MnZn3Te4 (space group P-42m) (biaxially strained by -0.8% in the (110) plane) was studied in hybrid DFT (HSE06), where its calculated band gap equals 2.26 eV.

Within DFT (LDA), Hf2ZrTe3H6 (space group Cm) (remark: doubtful: the gap is so narrow that the bands may be crossed or inverted) is found to have a calculated band gap of 0.05 eV.

Within SOGGA, IrAlS (space group Pmn21) is found to have a calculated band gap of 0.47 eV.

delafossite silver gallium oxide (space group R-3m) (at a pressure of 5 GPa) was studied in hybrid DFT (HSE06), where its calculated band gap equals 2.14 eV. When AgGaO2 (α, R-3m) at ambient pressure is measured, the band gap is 2.4 eV.

VMn2Al (space group Fm-3m) was studied in DFT (r2SCAN) (remark: doubtful), where its calculated band gap equals 0.00 eV.

Within hybrid DFT (HSE06), ordered In0.5Ga0.5N (space group P-4m2) (at a pressure of 15 GPa) is found to have a calculated band gap of 1.76 eV. As measured, In0.5Ga0.5N (alloy, wurtzite, P63mc) has a band gap of 1.75 eV (film, 295 K, optical absorption).

MnAg3S4 (space group I-42m) was studied in hybrid DFT (HSE06), where its calculated band gap equals 0.00 eV.

Within DFT (r2SCAN), Zr3NiPdCuAl3 (space group P-6) is found to have a calculated band gap of 0.00 eV.